DFT results

orthorhombic Y4Pt3Ga (space group Pmm2), (001)-plane biaxial strain: +1%
functional: DFT-HSE06
average volume per atom: 22.8 Å³ per atom

In7GaP5Sb3 (space group R3m), +0.75% biaxial strain in the (0001) plane
functional: DFT-PBEsol
average volume per atom: 28.2 Å³ per atom

cubic Mo3Al2C (space group P4132), (110)-plane biaxial strain: -1.5%
functional: DFT-PBEsol
average volume per atom: 13.0 Å³ per atom

cubic ZrCo2Zn (space group Fm-3m)
functional: PET-OMat-S (machine-learned potential)
average volume per atom: 13.7 Å³ per atom

hexagonal close-packed tantalum
functional: DFT-PBEsol
average volume per atom: 18.1 Å³ per atom
lab value: Ta (P-421m): volume 18.44 Å³/atom (295 K, diffraction)

rhombohedral In4Al3Sb7 (space group R3m), (0001)-plane biaxial strain: -1.5%
functional: DFT-r2SCAN
average volume per atom: 32.0 Å³ per atom

monoclinic CdTa2O6 (cadmium metatantalate) (space group C2/m)
functional: MACE-MPA-0 (machine-learned potential)
average volume per atom: 13.9 Å³ per atom

B2 CoFe (space group Pm-3m), (110)-plane biaxial strain: +3%
functional: DFT-PBEsol
average volume per atom: 11.4 Å³ per atom
lab value: unstrained CoFe (Pm-3m): volume 11.66 Å³/atom (diffraction)

rhombohedral ZrTaCr2C4 (space group R-3m)
functional: DFT-PBEsol
average volume per atom: 10.1 Å³ per atom

orthorhombic Y6Ir3CoNi2Zn3 (space group Imm2), under uniaxial strain of -1.5% in the [001] direction
functional: DFT-PBEsol
average volume per atom: 18.5 Å³ per atom

rhombohedral GaAl4P2As3 (space group R3m)
functional: SevenNet-l3i5 (machine-learned potential)
average volume per atom: 22.4 Å³ per atom

tetragonal Ti3In (space group P4/mmm)
functional: r²SCAN+SOC
average volume per atom: 18.1 Å³ per atom

tetragonal MoCuAl2 (space group P4/mmm), (100)-plane biaxial strain: +1.2%
functional: PET-MAD-S 1.6 (machine-learned potential)
average volume per atom: 14.0 Å³ per atom

In4N2PAs (space group Pmm2), at 1.5 GPa
functional: DFT-PBEsol
average volume per atom: 20.2 Å³ per atom

Cs2SiS3 (space group C2/m), +3% uniaxial strain along [100]
functional: DFT-r2SCAN
average volume per atom: 34.3 Å³ per atom

cubic GaSe (gallium selenide) (space group Fm-3m)
functional: DFT (LDA)
average volume per atom: 19.5 Å³ per atom
lab value: GaSe (P63/mmc): volume 24.13 Å³/atom (diffraction)

monoclinic ZrW2MoSe3S5 (space group Pm), under uniaxial strain of +1% in the [100] direction
functional: GFN1-xTB (tight binding)
remark: doubtful: it relaxed to a cell whose proportions differ from the given one's by over 8%
average volume per atom: 19.0 Å³ per atom

wurtzite mercury telluride
functional: PET-OMat-S (machine-learned potential)
average volume per atom: 37.0 Å³ per atom
lab value: HgTe (F-43m): volume 33.70 Å³/atom (diffraction)

rhombohedral Ga5Al2As5Sb2 (space group R3m), under uniaxial strain of +3% in the [0001] direction
functional: SG4
average volume per atom: 24.8 Å³ per atom

rhombohedral Pb4GeS2Se3 (space group R-3m), (11-20)-plane biaxial strain: -1.5%
functional: DFT-HSE06
average volume per atom: 26.2 Å³ per atom

monoclinic Al2Ga2N2PAs (space group Cm)
functional: DFT-r2SCAN
average volume per atom: 15.6 Å³ per atom

La6CuAuAl6Si4 (space group P-62m)
functional: PET-MAD-S 1.6 (machine-learned potential)
average volume per atom: 22.5 Å³ per atom

PuTl3 (space group Pm-3m)
functional: PET-OMat-S (machine-learned potential)
average volume per atom: 27.8 Å³ per atom

VCuCd2 (space group P4/mmm)
functional: DFT-r2SCAN
average volume per atom: 17.2 Å³ per atom

triclinic C14H12O8S4 (space group P-1), at p = 1.5 GPa
functional: rVV10
average volume per atom: 10.1 Å³ per atom
lab value: C14H12O8S4 (P-1) at ambient pressure: volume 11.43 Å³/atom (100 K, diffraction)

monoclinic Rh3ReAs4 (space group Pm)
functional: DFT-r2SCAN
average volume per atom: 15.7 Å³ per atom

Pt2NiAl3 (space group R3m)
functional: DFT-HSE06
average volume per atom: 16.4 Å³ per atom

Zr2S3Se (space group Fmm2), at 4 GPa
functional: r²SCAN+D3(BJ)
average volume per atom: 18.0 Å³ per atom

tetragonal TiCr5Tl2 (space group P-4m2)
functional: OFR2
average volume per atom: 14.4 Å³ per atom

rhombohedral ZnHg3STe3 (space group R3m)
functional: DFT-PBEsol
average volume per atom: 30.6 Å³ per atom

cubic Zr2Co6B (space group Fm-3m)
functional: DFT-PBEsol
average volume per atom: 11.6 Å³ per atom

tetragonal SeO3 (selenium trioxide) (space group P-421c)
functional: r²SCAN+D3(BJ)
average volume per atom: 14.6 Å³ per atom
lab value: volume 15.32 Å³/atom (diffraction)